Simulation summary

1. Ag2BiF6 (Pmn21): DFT-r2SCAN formation energy -1.84 eV per atom
2. AsCa2Pd2 (Immm): DFT-r2SCAN volume 20.9 Å³ per atom
3. BaPd2Si2 (C2/m): DFT-r2SCAN plasma frequency 3.63 eV, rms Fermi velocity 6.07 ×10⁵ m/s, resistivity times mean free path 23.4 ×10⁻¹⁶ Ω m², lowest plasma frequency 3.50 eV, highest plasma frequency 3.87 eV, resistivity times mean free path along best axis 21.5 ×10⁻¹⁶ Ω m²
4. Br3InSn (R-3): r2SCAN+rVV10 electron mass (in the ab plane) 1.1 m_e, electron mass (along c) 0.66 m_e
5. LaSiY (P4/nmm): DFT-r2SCAN reflectance (450 nm) 43 %, reflectance (550 nm) 51 %, reflectance (633 nm) 48 %, reflectance (650 nm) 47 %
6. AgSbSn2 (R-3m): r2SCAN+rVV10 interband ε2 (3 eV) 7.5, interband ε2 (5 eV) 2.6
7. Ge6Rh7Tm4 (Im-3m): DFT-r2SCAN reflectance (450 nm) 46 %, reflectance (550 nm) 57 %, reflectance (633 nm) 56 %, reflectance (650 nm) 55 %
8. Ir2La4Pt (I-42d): DFT-r2SCAN mean interband ε2 from 800 to 2500 nm 42
9. SrCaPdZn (R3m): r2SCAN+rVV10 electrons per atom (filled shells, Pd 4d) 9.7, band centre from the Fermi level (filled shells, Pd 4d) -3.18 eV, electrons per atom (filled shells, Zn 3d) 10, band centre from the Fermi level (filled shells, Zn 3d) -7.49 eV
10. CoLa2MgY (P4/mmm): DFT-r2SCAN net magnetic moment 0.00 μB per atom
11. Ba2GaS5Y (Cmc21): r2SCAN+rVV10 electron density of states mass 0.47 m_e, effective density of conduction states at 300 K 8.1e+18 per cm³, distance to the next conduction band 0.30 eV, hole mass 1.4 m_e, hole density of states mass 1.9 m_e, effective density of valence states at 300 K 6.4e+19 per cm³
12. S2SbSr4 (Cmcm): DFT-HSE06 calculated least direct gap 0.70 eV, calculated band gap with spin-orbit coupling 0.65 eV
13. NbRu (Pmma): DFT-r2SCAN resistivity times mean free path along worst axis 54.8 ×10⁻¹⁶ Ω m²
14. F6PdSe (R-3): DFT-r2SCAN mean spins with what they induce (Pd) 2 μB
15. GdSI (Pmmn): r2SCAN+rVV10 calculated least direct gap 2.81 eV, calculated band gap with spin-orbit coupling 2.57 eV
16. In4SnTe7 (Pmn21): r2SCAN+rVV10 mean Bader charge (In) 0.80 e, mean Bader charge (Sn) 0.68 e, mean Bader charge (Te) -0.55 e
17. BiFe6La12 (Im-3): DFT-r2SCAN states at Fermi level with spin-orbit coupling 0.83 per eV per atom
18. C17H18O3S (P-1): r2SCAN+rVV10 calculated least direct gap 3.65 eV
19. Au2InTe4 (I41/amd): r2SCAN+rVV10 interband ε2 (3 eV) 10, interband ε2 (5 eV) 9.9
20. FrNaTe (P4/nmm): r2SCAN shifted to the HSE06 gap + SOC calculated onset above band gap 0.22 eV, onset of direct absorption at 10 per μm 3.45 eV, direct absorption at 589 nm 0.00 per μm, efficiency of an ideal solar cell 0.5 μm thick by direct absorption 12.7 %
21. NiY3Zn3 (Imm2): DFT-r2SCAN bulk modulus 69 GPa
22. C12H20CoN2O12 (P-1): r2SCAN+U+rVV10 mean Bader charge (N) -0.70 e, mean Bader charge (H) 0.44 e, mean Bader charge (Co) 1.50 e, mean Bader charge (C) 0.44 e, mean Bader charge (O) -1.18 e
23. N4Sc3Zr (Cmmm): DFT-r2SCAN colour CIELAB (L*) 38, colour CIELAB (a*) -7, colour CIELAB (b*) -29, colour CIELAB (C*) 29
24. GeNi2Sn (Pbcm): DFT-r2SCAN mean Bader basin volume (Ni) 13.0 Å³, mean Bader basin volume (Sn) 19.2 Å³, mean Bader basin volume (Ge) 15.6 Å³
25. O2SbSr2Te2 (C2/m): r2SCAN+rVV10 mean Bader charge (Sr) 1.55 e, mean Bader charge (Sb) 1.38 e, mean Bader charge (O) -1.38 e, mean Bader charge (Te) -0.86 e
26. CoFe2Y (R-3m): DFT-r2SCAN electrons per atom (filled shells, Y 4d) 2.4, band centre from the Fermi level (filled shells, Y 4d) -2.19 eV, electrons per atom (filled shells, Fe 3d) 6.7, band centre from the Fermi level (filled shells, Fe 3d) -2.66 eV, electrons per atom (filled shells, Co 3d) 7.8, band centre from the Fermi level (filled shells, Co 3d) -2.53 eV
27. Heusler Co2SnZr: DFT-r2SCAN magnetisation 0.38 T, spin polarisation at Fermi level 100 % [experiment: saturation moment per atom = 0.45 μB (polycrystal, SQUID magnetometry)]
28. C5H9ClN6O2 (P21): r2SCAN+rVV10 electrons per atom (filled shells, N 2p) 3.4, band centre from the valence band top (filled shells, N 2p) -5.49 eV, electrons per atom (filled shells, Cl 3p) 5.7, band centre from the valence band top (filled shells, Cl 3p) -1.03 eV
29. GaIrS3 (P21/m): r2SCAN+rVV10 bulk over shear modulus 1.84, longitudinal sound speed 3.65 km/s, transverse sound speed 2.05 km/s, mean sound speed 2.28 km/s, Debye temperature 250 K, minimum lattice thermal conductivity 0.58 W/(m K)
30. Ga3N2Y7 (Cmmm): DFT-r2SCAN resistivity times mean free path along worst axis 45.7 ×10⁻¹⁶ Ω m²
31. As2Sc3 (Pnma): DFT-r2SCAN elastic constant (C44) 66.1 GPa, elastic constant (C55) 55.9 GPa, elastic constant (C66) 70.3 GPa
32. CsRbGeOSeS (C2/m): r2SCAN+rVV10 volume 30.7 Å³ per atom